rVV10 run on BN in P-6m2 finished: E_f = -1.33 eV/atom; vs experiment: BN (P63/mmc): formation enthalpy -250.7 kJ/mol (powder, 298.15 K, fluorine bomb calorimetry)
DFT-PBEsol run on VF3 in R-3c finished: magnetization M = 0.50 μB per atom
DFT-r2SCAN run on greenockite (CdS), neutral sulfur vacancy, 36 atoms/cell finished: average nearest-neighbor outward relaxation at the defect site = -0.389 Å, maximum host-atom displacement = 0.670 Å
DFT-r2SCAN run on BaGa3Sn2 in P-3m1 (remark: doubtful) finished: DOS near EF (about ±0.4 eV) = 0.350 states/eV per atom, mixing enthalpy with respect to P6/mmm BaSn5 and P6/mmm BaGa5 = 1.230 meV per atom
optB88-vdW run on Pt4SSe6Te in P3m1, bismuth substituting for selenium (site 3 of 6), 1 out of 24 finished: DOS near EF (about ±0.4 eV) = 0.281 states/eV per atom
DFT (LDA) run on TiNiSi in P4/nmm, (100) surface, 3.6 Å film finished: work function Φ = 4.11 eV
Stillinger-Weber (force field) run on Hg2ZnTeS2 in Imm2 finished: aggregate shear-wave velocity VS = 1.857 km s⁻¹, Debye temperature from elastic constants = 209.4 K
DFT (LDA) run on GaAlP2 in P3m1, (11-20) surface, 9.7 Å film finished: E_vac − E_VBM = 5.76 eV
DFT (LDA) run on MoTe2 in P2_1/m, ultrathin sheet, thickness of 2 layers finished: DOS near EF (about ±0.2 eV) = 0.329 states/eV per atom
optB88-vdW run on tetragonal WSi2 in I4/mmm, (110) surface plane, t_film = 4.5 Å finished: work function Φ = 4.58 eV; vs experiment: WSi2 (I4/mmm): work function 4.62 eV
HSE06@PBE run on Rb2PdC2 in P-3m1, (11-20) surface plane, t_film = 5.3 Å finished: calculated min. direct gap = 1.754 eV; vs experiment: bulk Rb2PdC2 (P-3m1): smallest direct gap 2.77 eV (powder, diffuse reflectance)
DFT-PBEsol run on BaSrTi2O6 in I4mm finished: volume = 12.3 Å³ per atom
PBE+rVV10L run on CoCu in R-3m, (11-20) surface plane, t_film = 7.5 Å finished: magnetization M = 0.85 μB per atom
SevenNet-l3i5 (machine-learned potential) run on BaSr3Al2Nb2O12 in I4mm finished: volume = 12.7 Å³ per atom
DFT (LDA) run on TaN, (10-10) film, about 7 Å thick finished: unit-cell parameter a = 2.876 Å, b lattice parameter = 5.148 Å, average distance from each atom to its closest neighbor = 2.063 Å, thickness d from the bottommost to the topmost atom = 5.557 Å
DFT-PBE run on CaAlGa3O7 in P1 finished: mass density = 3.921 g/cm^3, average distance from each atom to its closest neighbor = 1.855 Å, unit-cell parameter a = 5.634 Å, b lattice parameter = 8.014 Å, c lattice constant = 8.042 Å, mean nearest-neighbour (NN) distance of gallium for a coordination number of 4 = 1.869 Å